## Al<sub>3</sub>Ag<sub>2</sub>La (P6/mmm), using the LaPd<sub>2</sub>Al<sub>3</sub> cell parameters
PBEsol results
bulk resistivity at room temperature: 16.3 micro-ohm cm

## CaF2-type Ga<sub>2</sub>Pt, +2% strain along the [001] axis, no transverse cell relaxation
r2SCAN results
bulk resistivity at room temperature: 11.4 micro-ohm cm
expt.: unstrained Ga2Pt (Fm-3m): resistivity = 19.05 μΩ cm (single crystal, 293 K, four-probe)

## BaCa2Mg (P4/mmm)
r2SCAN results
bulk resistivity at room temperature: 39.1 micro-ohm cm

## Al<sub>2</sub>AgNiRu (I4mm), +1.5% (001) biaxial strain
PBEsol results
bulk resistivity at room temperature: 11.6 micro-ohm cm

## TiZr<sub>2</sub>TaN<sub>4</sub> (Pmm2)
PBEsol results
bulk resistivity at room temperature: 19.9 micro-ohm cm

## antiperovskite InLu<sub>3</sub>N
PBEsol results
bulk resistivity at room temperature: 20.7 micro-ohm cm

## Ti<sub>2</sub>HfB<sub>6</sub> (P6/mmm)
PBEsol results
bulk resistivity at room temperature: 6.1 micro-ohm cm

## Sc2ZnAl3 (R-3m)
r2SCAN results
bulk resistivity at room temperature: 18.8 micro-ohm cm

## Cu<sub>4</sub>PtRh (P4/mmm)
r2SCAN results
bulk resistivity at room temperature: 8.2 micro-ohm cm

## K (Im-3m), ε<sub>biax</sub> = +2% in the (001) plane, all other strains zero
r2SCAN results
bulk resistivity at room temperature: 4.4 micro-ohm cm
expt.: unstrained K (Im-3m): resistivity = 7.39 μΩ cm (polycrystal, 298 K)

## FeB-type LaSi (Pnma)
r2SCAN results
bulk resistivity at room temperature: 67.0 micro-ohm cm
expt.: resistivity = 340 μΩ cm (293 K)

## Ag<sub>5</sub>Pt (P-6m2)
PBEsol results
bulk resistivity at room temperature: 2.7 micro-ohm cm

## SnMoTi<sub>2</sub> (Cmcm)
r2SCAN results
remark: doubtful
bulk resistivity at room temperature: 42.9 micro-ohm cm

## Mo<sub>5</sub>ZrGe<sub>2</sub> (P-4m2)
PBEsol results
bulk resistivity at room temperature: 27.5 micro-ohm cm

## Nb<sub>3</sub>B<sub>4</sub> (Immm)
PBEsol results
bulk resistivity at room temperature: 9.0 micro-ohm cm
expt.: resistivity = 33.5 μΩ cm (300 K)

## SrAu2MgSn (I-4m2), on the lattice of SrAu2ZnSn
PBEsol results
bulk resistivity at room temperature: 21.7 micro-ohm cm

## SnAl<sub>3</sub>La<sub>2</sub> (Pmm2)
r2SCAN results
bulk resistivity at room temperature: 41.8 micro-ohm cm

## AlB2-type NbB<sub>2</sub> (P6/mmm)
PBEsol results
bulk resistivity at room temperature: 8.5 micro-ohm cm
expt.: resistivity = 32 μΩ cm (300 K)

## SrZn3Al4 (P4/mmm)
PBEsol results
bulk resistivity at room temperature: 9.6 micro-ohm cm

## AlB2-type ZrB<sub>2</sub>, [0001], [1-100] shear strain component = +3%
r2SCAN results
bulk resistivity at room temperature: 5.3 micro-ohm cm
expt.: unstrained ZrB2 (C32, P6/mmm): resistivity = 9 μΩ cm (293 K)

## Ta<sub>2</sub>Zr<sub>2</sub>CN (P2/m)
PBEsol results
bulk resistivity at room temperature: 46.3 micro-ohm cm

## PdPtMg<sub>2</sub> (I4/mmm)
PBEsol results
bulk resistivity at room temperature: 2.9 micro-ohm cm

## HfSc<sub>2</sub>In (P4/mmm)
r2SCAN results
bulk resistivity at room temperature: 42.7 micro-ohm cm

## infinite-layer CuCaO<sub>2</sub>, -1.6% (110) biaxial strain
r2SCAN results
bulk resistivity at room temperature: 5.9 micro-ohm cm

## AlTiNb<sub>2</sub>C<sub>2</sub> (P6<sub>3</sub>mc)
PBEsol results
bulk resistivity at room temperature: 23.7 micro-ohm cm

## Ti2Ni2Cu2InAl (P-4m2)
PBEsol results
bulk resistivity at room temperature: 36.3 micro-ohm cm

## ZrTaGe2Si2 (C2/m)
PBEsol results
bulk resistivity at room temperature: 27.6 micro-ohm cm

## IrAl<sub>2</sub> (C2/m)
r2SCAN results
bulk resistivity at room temperature: 28.1 micro-ohm cm

## W<sub>2</sub>LaSi<sub>2</sub>C (P4/mmm)
r2SCAN results
bulk resistivity at room temperature: 38.0 micro-ohm cm

## HfZr4Ga (P4/mmm)
PBEsol results
bulk resistivity at room temperature: 51.8 micro-ohm cm

## SrY2P (R-3m)
PBEsol results
bulk resistivity at room temperature: 60.2 micro-ohm cm

## AlGaCu (P4/nmm)
PBEsol results
bulk resistivity at room temperature: 5.8 micro-ohm cm